Compound  Space group  Case  Theory  Result  experiment
orthorhombic GaInN2(100) surface  Pmn21  slab thickness = 5.1 Å  HSE06@PBE  calculated smallest direct gap 1.489 eV  In0.5Ga0.5N (alloy, wurtzite, P63mc): band gap = 1.75 eV (film, 295 K, optical absorption)
triclinic Bi2Sb2S3Se3  P1  -  PBE+D3(BJ)  lattice constant a 4.011 Å; lattice constant b 4.014 Å; lattice constant c 18.71 Å; density 6.378 g/cm³; mean distance to the nearest neighbour 2.783 Å; mean distance from Se to its 3 nearest neighbours 2.930 Å  -